Calculated properties

ordered CsCl0.2Br0.8 [I4/m]
functional: LDA
calculated bandgap energy: 4.11 eV

Ti3N2O3 [Cmc21]
functional: PBEsol
me*: 1.26 mₑ

In5P2As2Sb [Imm2], (001) in-plane biaxial strain of +1.5%
functional: PET-OMAD-S+D3(BJ) (machine-learned potential)
strain energy Es: 2.488 meV per atom
mean in-plane stress (negative in compression): 0.958 GPa

tetragonal barium titanate, (100) in-plane biaxial strain of +0.5%
functional: rigid-ion Morse (force field)
remark: doubtful
strain energy Es: 0.411 meV per atom
mean in-plane stress (negative in compression): 1.024 GPa

niobium tin carbide MAX phase [P6_3/mmc]
functional: r2SCAN
bulk modulus K: 171 GPa
experimental value: bulk modulus 180 GPa (MAX phase)

HfSi2O6 [C222]
functional: PBE
remark: doubtful
unit-cell edge length b: 9.943 Å
average distance from the Hf site to its 4 nearest neighbors: 1.954 Å

Mn2Sb (dimanganese antimonide) [P4/nmm], ↑↓↑↓ spin stacking of (100) planes
functional: r2SCAN
remark: doubtful: it includes the strain energy of another functional's geometry
energy difference ΔE with respect to the ferromagnetically initialised state: 243.7 meV per Mn atom

ordered AlAs0.75Sb0.25 [R3m]
functional: PET-OMAD-S+D3(BJ) (machine-learned potential)
bulk modulus K: 66 GPa

Nb2LiNaO6 [R3]
functional: PBE0
calculated lowest direct band-gap energy E_dir: 5.345 eV

BiSbSeTe2 [Imm2], [100] axis strained by +2.25%, remaining dimensions unchanged
functional: PBE+D3(BJ)
DOS within ~0.2 eV of EF: 0.619 states/eV per atom

Mn2CuAgO4 [P6_3/mmc]
functional: PBE+U
maximum spin magnetic moment on a single atom: 4.150 μB

MgZnO2 [P3m1], +1% biaxial strain in the (0001) plane
functional: PBE
calculated lowest direct band-gap energy E_dir: 1.707 eV
experimental value: MgZnO2 (alloy, P63mc): band gap 4.5 eV (film)

Cu2Co2AsSb [P4mm], +0.75% uniaxial strain along [110]
functional: SevenNet-l3i5 (machine-learned potential)
strain energy Es: 0.173 meV per atom
uniaxial stress σ (positive in tension): 0.506 GPa

lonsdaleite silicon, (10-10) biaxial strain, ε∥ = +1%, ε⊥ = 0
functional: spline MEAM (force field)
strain energy Es: 3.372 meV per atom
mean in-plane stress (negative in compression): 2.703 GPa

InSc2N3 [I4/mmm], uniaxially strained by -2.25% along [001]
functional: LDA
remark: without LO-TO splitting
highest optical phonon frequency at Γ: 623 cm⁻¹

ordered Ga0.5Al0.5P [P3m1]
functional: PBEsol
remark: without LO-TO splitting
highest optical phonon frequency at Γ: 444 cm⁻¹

Li4SrSe2I2 [P4/mmm], -1% uniaxial strain along [110]
functional: PBEsol
mean atomic volume: 27.3 Å3/atom

TaHf2ScO8 [I-4]
functional: PBEsol
unit-cell edge length a: 5.009 Å
unit-cell parameter c: 10.28 Å
density ρ: 9.159 g cm⁻³
avg. NN distance rNN: 2.001 Å
distance from scandium to the closest atom in its first coordination shell: 2.078 Å
distance from Sc to its farthest first-shell neighbor: 2.078 Å

TiHfPb2O6 [Amm2]
functional: PBEsol
lowest zone-center optical phonon frequency (negative if imaginary): -70.75 cm⁻¹
average high-frequency dielectric constant: 6.701
n_avg (long-wavelength limit, mean over directions): 2.589

ordered Ta0.6Nb0.4C [R-3m], [11-20] axis strained by +2%, remaining dimensions unchanged
functional: RPBE
DOS within ~0.2 eV of EF: 0.336 states/eV per atom

Sn2GeSiO8 [P2/m]
functional: PBE+D3(BJ)
remark: doubtful: it includes the strain energy of another functional's geometry
formation energy from the elements: -1.81 eV per atom

Ge (germanium)
functional: SCAN
mean atomic volume: 22.8 Å3/atom
experimental value: volume 22.64 Å³/atom (298 K, diffraction)

rock-salt indium nitride [Fm-3m], constrained to the ZrN lattice
functional: MACE-MPA-0 (machine-learned potential)
Voigt–Reuss–Hill shear modulus: 117.8 GPa
Young's modulus E in the Hill approximation: 303.6 GPa
stiffness matrix element C11: 386.0 GPa
stiffness matrix element C12: 166.4 GPa
stiffness matrix element C44: 123.5 GPa
ν_VRH: 0.289

MoTiN2 [P-6m2], (0001) in-plane biaxial strain of +0.8%
functional: PBEsol
DOS within ~0.2 eV of EF: 0.361 states/eV per atom
mean Fermi velocity ⟨vF⟩: 2.037 10⁵ m/s
strain energy Es: 2.869 meV per atom
mean in-plane stress (negative in compression): 6.006 GPa

Na3As (sodium arsenide) [Fm-3m], uniaxially strained by -1.5% along [110]
functional: SevenNet-0+D3(BJ) (machine-learned potential)
strain energy Es: 0.305 meV per atom
uniaxial stress σ (positive in tension): -0.301 GPa

Lu3C2I [P-3m1]
functional: r2SCAN
me*: 0.34 mₑ

Ge7C [Cm]
functional: PBE+D3
formation energy from the elements: 0.30 eV per atom

PbLaScO4 [I4mm], +3% uniaxial strain along [001]
functional: PBEsol
calculated bandgap energy: 1.89 eV

GeBi2Te4 [R-3m], at p = 3 GPa
functional: rev-vdW-DF2
mean atomic volume: 30.4 Å3/atom
experimental value: GeBi2Te4 (R-3m) at ambient pressure: volume 29.61 Å³/atom (diffraction)

RuWTa2 [P4/mmm], uniaxially strained by -1.5% along [110]
functional: PET-OMat-S (machine-learned potential)
lowest zone-center optical phonon frequency (negative if imaginary): 100.8 cm⁻¹

InGaAsSb [P3m1], (0001) in-plane biaxial strain of +0.75%
functional: PBE
unit-cell edge length a: 4.418 Å
unit-cell parameter c: 21.45 Å
density ρ: 5.239 g cm⁻³
avg. NN distance rNN: 2.642 Å
distance from antimony to the closest atom in its first coordination shell: 2.681 Å
distance from Sb to its farthest first-shell neighbor: 2.871 Å

cubic molybdenum monocarbide [Fm-3m], constrained to the NbC lattice
functional: PBEsol
calculated bandgap energy: 0.00 eV
experimental value: unstrained MoC (NaCl type, Fm-3m): band gap 0 eV (a metal, no gap)